Simulation summary

HfFe₄Al₈ [I4/mmm, no. 139], at 7.5 gigapascals by PBEsol => cell volume per atom 13.0 Å³ per atom
V [Im-3m], -2% biaxial strain in the (111) plane by LDA => cell volume per atom 12.5 Å³ per atom [experimental value: unstrained V (Im-3m): volume = 13.83 Å³/atom (diffraction)]
CdSbTe2Cl [C2/m] by HSE06 => cell volume per atom 32.3 Å³ per atom
CuMg3O4 [R-3m] by PBEsol => cell volume per atom 9.4 Å³ per atom